Simulation summary

| crystal | space group | system | method | volume [Å³ per atom] | experiment |
|---|---|---|---|---|---|
| WMoN | I-4m2 | - | PET-OMAD-S (machine-learned potential) | 11.9 | - |
| body-centered cubic K | - | - | CHGNet 0.3.0 (machine-learned potential) | 71.8 | volume = 75.62 Å³/atom (diffraction) |
| β-Sn | I4_1/amd | - | PET-MAD-S 1.6 (machine-learned potential) | 27.6 | volume = 27.06 Å³/atom (298 K, diffraction) |
| MoTaW2 | P4/mmm | - | PET-OMat-S (machine-learned potential) | 16.5 | - |
| fluorite CaF2 | - | - | PBEsol | 13.3 | volume = 13.58 Å³/atom (diffraction) |
| ZnTe | - | +0.8% (001) biaxial strain | PBE+D3(BJ) | 28.8 | unstrained ZnTe (F-43m): volume = 28.08 Å³/atom (diffraction) |
| MgCdBeS3 | P3m1 | - | PBEsol | 20.3 | - |
| TiNbMoC2 | R3m | - | PET-OMat-S (machine-learned potential) | 12.3 | - |
| L10 PdAu | - | - | LDA | 15.4 | - |
| α′-Ag3In | Pm-3m | - | PBEsol | 17.7 | volume = 17.79 Å³/atom (diffraction) |
| rutile MgF2 | - | -2% axial strain in the [001] direction | PBE+D3(BJ) | 10.9 | unstrained MgF2 (P42/mnm): volume = 10.73 Å³/atom (diffraction) |
| Ru2IrNi | P3m1 | - | r2SCAN | 13.1 | - |
| Pd | Fm-3m | at 10 GPa | PBEsol | 13.9 | Pd (Fm-3m) at ambient pressure: volume = 14.75 Å³/atom (diffraction) |
| YGaN2 | P-4m2 | -0.75% (110) biaxial strain | LAK | 15.0 | - |
| GaP | - | -1.6% (001) biaxial strain | AM05 | 19.8 | unstrained GaP (F-43m): volume = 20.24 Å³/atom (diffraction) |
| Cd3S2Se | I-4m2 | - | PBEsol+D3 | 24.8 | - |
| scheelite-type HfSiO4 | I4_1/a | - | PET-OMAD-S (machine-learned potential) | 9.6 | HfSiO4 (I41/amd): volume = 10.73 Å³/atom (diffraction) |
| TlBiS2 | R-3m | - | PBE | 27.7 | volume = 26.59 Å³/atom (295 K, diffraction) |
| Au | Fm-3m | at 1.5 GPa | MS2 | 16.8 | Au (Fm-3m) at ambient pressure: volume = 16.88 Å³/atom (293 K, diffraction) |
| V | Im-3m | - | PET-OMat-S (machine-learned potential) | 13.4 | volume = 13.85 Å³/atom (300 K, diffraction) |
| 2H-MoSSe | P6_3mc | -1% (0001) biaxial strain | PET-MAD-S 1.6+D3(BJ) (machine-learned potential) | 18.8 | - |
| YScAlN3 | P3m1 | -3% (0001) biaxial strain | r2SCAN | 10.9 | - |
| CaCuP | P6_3/mmc | - | PBEsol | 17.8 | - |
| ScP2 | P6/mmm | - | PBEsol | 16.2 | - |
| anti-NiAs-type NbN | - | -2% (0001) biaxial strain | PBEsol | 10.1 | unstrained NbN (P63/mmc): volume = 10.55 Å³/atom (diffraction) |
| zinc-blende AlAs | F-43m | - | PBE | 23.5 | volume = 22.67 Å³/atom (diffraction) |
| 3C-SiC | F-43m | at p = 4 GPa | MEAM (force field) | 10.2 | SiC (F-43m) at ambient pressure: volume = 10.35 Å³/atom (diffraction) |
| NbVB | P3m1 | - | PBEsol | 12.8 | - |
| LaRuSi | P4/nmm | - | PET-MAD-S 1.6 (machine-learned potential) | 21.5 | volume = 20.92 Å³/atom (diffraction) |
| A15 Nb3Rh | - | - | r2SCAN | 17.1 | volume = 16.73 Å³/atom (diffraction) |
| In2GaP2As | I-4m2 | - | GFN1-xTB (tight binding) | 25.2 | - |
| α-Ta2C | P-3m1 | +3% axial strain in the [0001] direction | PBE | 14.2 | unstrained Ta2C (P-3m1): volume = 13.77 Å³/atom (293 K, diffraction) |